Calculated properties

When YScSb (P4/nmm, #129) is calculated with rev-vdW-DF2, the calculated Eg is 0.0 eV.
When L12 NbRu₃ (Pm-3m, #221) (-1.6% biaxial strain in the (111) plane) is calculated with PET-OMat-S (machine-learned potential), the lowest optical-branch frequency at the BZ center (negative for an imaginary mode) is 115.4 1/cm.
When Ca4BiS2I (I4/mmm) is calculated with HLE16, the me* is 0.44 m_e.
We ran HSE06+D3(BJ) on I4BrF3 (Imm2) and found that its bulk modulus K is 9 GPa.
When ordered K₀.₂₅Rb₀.₇₅ClF (Amm2, #38) is calculated with r2SCAN meta-GGA, the crystallographic density Dx is 2.950 g/cc, the avg. NN distance rNN is 2.408 angstrom, the lattice constant a is 5.563 angstrom, the unit-cell edge length b is 5.562 angstrom, the unit-cell parameter c is 18.67 angstrom and the average distance from Rb to its 5 nearest neighbors is 2.794 angstrom.
When ScLiSTe (R-3m) is calculated with HSE06 hybrid DFT, the calculated smallest direct gap is 2.522 eV.
We ran optB88-vdW on PtSe2 (R-3m) (at 2 GPa) and found that its DOS within ~0.2 eV of EF is 0.094 states/eV per atom.
We ran r2SCAN meta-GGA on Rh₃CuAl₄ (P4/mmm, #123) and found that its atomic volume is 13 Å³ per atom.
We ran HSE06 hybrid DFT on Sr₃Cu₂AgAs₃ (R32, #155) and found that its bulk modulus K is 57 GPa.
We ran r2SCAN meta-GGA on rhombohedral Ba₂BiSbO₆ (+2% biaxial strain in the (0001) plane) and found that its atomic volume is 16 Å³ per atom. In experiments on unstrained Ba2BiSbO6 (R-3), the volume is 15.66 Å³/atom (diffraction).
When GaTaO₄ (Cmmm, #65) is calculated with DFT-LDA, the lowest optical-branch frequency at the BZ center (negative for an imaginary mode) is 103.1 1/cm.
When ZnGa₂SnN₄ (Pmm2, #25) is calculated with optPBE-vdW, the atomic volume is 13 Å³ per atom.